DFT results

Ir (I4/mmm), Re substituting for Ir, 1 in 36 by PBEsol => substitution energy -0.74 eV
ordered TaTe2.5Se1.5 (Pm) by MACE-MPA-0 (machine-learned potential) => transverse speed of sound in a polycrystal 1.789 km/s, elastic Debye temperature 195.7 K
Ag1 Al1 Te4 Zn2 (I-42m), Hg atom occupying an Ag lattice site, 1 in 4 by r²SCAN => lattice constant a 6.277 Å, lattice constant c 12.22 Å, mean distance from the doped site to its 4 nearest neighbours 2.922 Å, change in volume per atom 1.672 %
ordered ZnS0.375Te0.625 (Pm), neutral Zn vacancy defect (site 1 of 8), 32-atom cell, from the pure elements by PET-OMat-S (machine-learned potential) => defect formation energy 2.03 eV
Pt2 Sc3 (P-3m1), (10-10)-oriented surface, 11.8 Å film by PBEsol => work function 3.83 eV
L21 MnCo2Si by PBEsol => density of states within about 0.4 eV of the Fermi level 0.379 states/eV per atom, spin polarisation near the Fermi level 64.57 %, largest spin moment on one atom 2.914 μB; vs expt.: ordered moment = 3.57 μB (Heusler, for Mn)
Pt1 Te4 Ti1 (P-3m1), Al atom occupying a Pt lattice site, 1 in 4 by r2SCAN+D3(BJ) => substitution energy 0.24 eV
Cl2 F4 Lu1 Y1 (I4/mmm) by PET-MAD-S 1.6 (machine-learned potential) (remark: doubtful: the cell and its end members may not have kept one structure) => energy of mixing from YLuF6 and YLuCl6 in the Fm-3m structure -29.34 meV/atom
YMnCo4 (F-43m), neutral Y-on-Mn antisite, 24-atom cell by PBEsol => density of states within about 0.4 eV of the Fermi level 1.125 states/eV per atom, spin polarisation near the Fermi level -50.90 %, net spin moment of the cell 30.37 μB, largest spin moment on one atom 3.656 μB
Ba8 La1 (I4/mmm), (100)-oriented surface, 12.6 Å film by r2SCAN+SOC => work function 2.36 eV
BiInO3 (Pna21) by HSE06 => calculated band gap 4.23 eV
TaNi3 (Pm-3n), Ti substituting for Ta, 1 in 8 by PBEsol => substitution energy -0.08 eV
SnPtO4 (P2/m), Sb substituting for Sn, 1 in 4 by PBEsol => substitution energy 1.14 eV
Al2 Ru1 (Fddd), Sb atom occupying a Ru lattice site, 1 in 8 by PBEsol+DMFT => largest lasting moment of a d shell in the paramagnet 0.059 μB, largest instantaneous moment of a d shell 1.414 μB
Ag1 Pd1 Si2 Zn1 (C2) by r²SCAN => bulk modulus 108 GPa
Cu1 S3 Sc1 Sn1 (Cmc21), (110)-oriented surface, 10.8 Å film by HSE12 => calculated smallest direct gap 2.680 eV
B19 MoRh (Pmma), (001) surface, 4.8 Å film by optB88-vdW => work function 5.44 eV
Ni5Ge (Cmmm), (010) surface, 15.5 Å film by PBEsol => calculated band gap 0.00 eV
B3 lithium chloride, (110)-oriented surface, 11.5 Å film by HSE06 => calculated smallest direct gap 7.191 eV; vs expt.: bulk LiCl (NaCl structure, Fm-3m): band gap = 9.4 eV
Rb2AgCl7 (C2/m) by r²SCAN => calculated smallest direct gap 0.934 eV
Rb1 S1 Tl1 (C2/m), (110)-oriented surface, 8.4 Å film by PBEsol => ionization energy 3.57 eV
Ba1 Gd1 S2 (C2/m) by PBEsol => net moment 1.72 μB/atom
cobalt monogermanide (CoGe) (Pnma), (001)-oriented surface, 12.1 Å film by r²SCAN => density of states within about 0.2 eV of the Fermi level 0.724 states/eV per atom
Sr3SiO (Pnma), (100) surface, 14.1 Å film by HSE06 => calculated band gap 0.42 eV; vs expt.: Sr3SiO (Pnma): optical gap = 0.84 eV (from a Tauc plot for a direct gap, at room temperature, by diffuse reflectance, on a pressed powder)
Cu1 In3 La3 Rh2 (P-62m), (10-10)-oriented surface, 6.5 Å film by r²SCAN => surface energy 1.07 J/m2
TaMoReSe6 (Cm) by BEEF-vdW => volume 22.7 Å³/atom
BaSr2LaIn4 (I4/mmm) by HSEsol => volume 32.9 Å³/atom
Ca2 Mo1 N3 (P-1), (100)-oriented surface, 9.8 Å film by MVS => calculated smallest direct gap 1.285 eV
Cd1 Pb2 Sn1 Te4 (R3m), (11-20)-oriented surface, 8.9 Å film by HISS => calculated band gap 1.31 eV
Hf3 S5 Te1 (P31m), neutral S-on-Te antisite defect, 54-atom cell, from the pure elements by vdW-DF2 (remark: doubtful: it includes the strain energy of another functional's geometry) => defect formation energy -1.84 eV
lutetium(III) oxide (Lu2O3) (R-3c), (0001)-oriented surface, 9.8 Å film by HISS => calculated band gap 3.91 eV; vs expt.: bulk Lu2O3 (Ia-3): band gap = 5.5 eV (optical edge)
MgCd4Zn2Te7 (Imm2) by r²SCAN => lattice constant a 4.522 Å, lattice constant b 4.526 Å, lattice constant c 45.21 Å